formula  space group  theory  atomic volume [Å3/atom]  observed
InAlN2  Pmc21  PBE  13  -
Li$_3$Ga$_2$AlS$_5$O  Cm, #8  SevenNet-0 (machine-learned potential)  16  -
Au$_2$CuSn$_3$  P$\bar{3}$m1, #164  PBEsol  21  -
ZrScN$_2$  P4/mmm, #123  PBE  12  -
Zn2Cd2S2SeTe  Pm  PBEsol  25  -
Li$_2$CdCl$_4$  Fd$\bar{3}$m, #227  PBE+D3  22  -
cubic Ti$_2$C  -  PET-OMat-S (machine-learned potential)  13  -
rock salt AlAs  Fm$\bar{3}$m, #225  PET-OMat-S (machine-learned potential)  19  AlAs (F-43m): volume = 22.67 Å³/atom (diffraction)